Sc2AlCu in P4/mmm by GGA-PBEsol → calculated electronic band gap 0.00 eV
RuB2 in Pmmn by r²SCAN → a-axis lattice constant 2.870 Å, unit-cell parameter b 4.646 Å, cell parameter along the c axis 4.040 Å; vs experimental value: a = 2.865 Å (neutron powder diffraction, on the paper's own axes)
tetragonal barium tetrafluorostannate, neutral F-site vacancy (next to 1 Sn), 24-atom cell, from the pure elements by vdW-DF-cx → ΔE_f 5.14 eV
PdRuGe2(100) in P2_1, 14.5 Å film by GGA-PBEsol → mean nearest-neighbor separation 2.503 Å, slab thickness d between the centres of the outermost atoms 12.80 Å, shortest interatomic distance 2.472 Å
B2 CuPd by LDA (remark: doubtful) → electronic DOS in a window of about ±0.2 eV centered on the Fermi energy 0.707 states/eV per atom
HfSiC2 in P3m1, Al at the Si position (site 1 of 2), 1 in 18 by PET-OMat-S (machine-learned potential) → ΔE_sub 0.49 eV
CrTiC2 in R-3m by PET-OMat-S (machine-learned potential) → single-crystal elastic constant C44 186.0 GPa, isotropic Poisson ratio (VRH) 0.210, v_L (polycrystal) 9.053 km s⁻¹, transverse sound velocity v_t of the polycrystalline aggregate 5.482 km s⁻¹, elastic Debye temperature θ_D 858.0 K
CuAgCo2(010) in Cm, 5.2 Å film by GGA-PBEsol → magnetic moment per atom 0.88 μB per atom